BLYP gives cubic CrMoV2 [Fm-3m] (under uniaxial strain of +1.5% in the [110] direction) a volume per atom of 14.0 Å³/atom.

AM05 predicts that MgInAl [Imma] has a volume per atom of 22.2 Å³/atom.

PET-MAD-S 1.6 (machine-learned potential) predicts that Zn$_{5}$Cd$_{2}$S$_{7}$ [R3m] has a volume per atom of 21.1 Å³/atom.

Experimentally, unstrained Ir3Mo (P63/mmc) has a volume of 14.29 Å³/atom (diffraction). HSE06 gives D019 Ir$_{3}$Mo (-0.75% biaxial strain in the (0001) plane) a volume per atom of 14.0 Å³/atom.